Computed values

[DFT (PBEsol)] K2Cd2F4BrCl [I4mm]: total (electronic + ionic) dielectric constant = 5.7
[HSE06 hybrid DFT] Cd₂Sn₄Se₅Te [P3m1] (remark: doubtful): calculated minimum direct band gap = 0.293 eV
[HSE06 hybrid DFT] ordered Sn₀.₆₂₅Si₀.₃₇₅ [Amm2]: formation energy from the elements = 0.15 eV per atom
[BLYP] La₂Ag intermetallic [I4/mmm]: mean Fermi velocity ⟨v_F⟩ = 2.511 10⁵ m/s
[PET-OMAD-S (machine-learned potential)] Sb4S5Te [C2/m]: formation energy from the elements = -0.17 eV per atom
[HSE06 hybrid DFT] scandium vanadium oxide (ScVO₃) [R3c]: maximum site-projected spin moment = 1.649 μ_B, excess enthalpy over a mechanical mixture of R3̄c V₂O₃ and R3̄c Sc₂O₃ = 4.299 meV/atom
[r2SCAN+rVV10] CuZn2Ge [P63/mmc], on the lattice of IrZn2Ge: electronic density of states near the Fermi level (within about 0.2 eV) = 0.300 states/eV per atom
[HSE06 hybrid DFT] rock-salt GaN [Fm-3m]: calculated minimum direct band gap = 4.191 eV; vs measured: GaN (wurtzite, P63mc): band gap 3.45 eV (298 K)
[PBEsol+DMFT] O1-NiO2 [P-3m1]: largest persistent d-electron local moment in the paramagnet = 0.000 μ_B, highest instantaneous on-site magnetic moment of the d electrons = 1.192 μ_B
[rev-vdW-DF2] monteponite (cadmium(II) oxide), -1.5% isotropic strain within the (110) plane: volume = 13.3 Å³ per atom; vs measured: unstrained CdO (Fm-3m): volume 12.95 Å³/atom (diffraction)
[r2SCANh] zinc(II) selenide (ZnSe) [P3m1]: calculated band gap E_g = 2.52 eV; vs measured: ZnSe (zincblende, F-43m): band gap 2.7 eV (298 K)
[WC] chalcopyrite silver thiogallate, +1.5% uniaxial deformation along [001], cell otherwise fixed: elastic strain energy = 1.248 meV/atom, stress along the uniaxial loading direction (positive for tension) = 1.223 GPa
[DFT (PBEsol)] silver copper thallium sulfide (AgCuTl₂S₄) [I4̄2m], +3.6% biaxial (001) strain at constant perpendicular cell length (remark: without LO-TO splitting): maximum zone-center phonon frequency (no LO-TO splitting) = 260 cm-1
[r2SCAN meta-GGA] CaAl₄As₄Se [R3m] (remark: doubtful): electron band mass = 0.45 m₀
[HSE06 hybrid DFT] ordered BeS₀.₅Se₀.₅ [P4̄m2], under 1.5 GPa: volume = 15.4 Å³ per atom
[r2SCAN meta-GGA] MgHfRuAu intermetallic [F4̄3m]: ρ_calc = 12.22 g/cc, mean nearest-neighbour distance = 2.806 angstrom, lattice parameter a = 6.481 angstrom, average nearest-neighbor distance at the 8-coordinate Au site = 2.806 angstrom
[LAK] Hf₅Pt₃ intermetallic [P4̄m2], at the lattice parameters of Ti₅Pt₃ (remark: doubtful): electronic density of states near the Fermi level (within about 0.2 eV) = 0.488 states/eV per atom
[DFT (PBEsol)] Sn₂Cd₄SeTe₅ [P3m1] (remark: without LO-TO splitting): maximum zone-center phonon frequency (no LO-TO splitting) = 145 cm-1
[BLYP] NaLi2TaO4 [C2/m] (remark: doubtful): hole conductivity effective mass (directional harmonic mean) = 1.273 m₀
[optB86b-vdW] iridium tungsten oxide (IrWO₄) [I4₁md] (remark: doubtful: a missing or small moment may come from starting with too little spin, or none): net spin moment = 0.00 μ_B/atom
[DFT (PBEsol)] barium scandium tin oxide (Ba₂ScSnO₆) [Fm3̄m]: formation energy from the elements = -2.66 eV per atom
[GFN1-xTB (tight binding)] Pb₃SnSeTe₃ [P4/mmm], +3% isotropic strain within the (001) plane (remark: without LO-TO splitting): maximum zone-center phonon frequency (no LO-TO splitting) = 179 cm-1
[DFT (PBEsol)] Ga₂AlAs₂Sb₅ [R3m]: volume = 29.3 Å³ per atom
[r2SCAN+D3(BJ)] Al₂S₂IBr [Cm], strained +1.2% in shear between [010] and [100]: calculated band gap E_g = 2.29 eV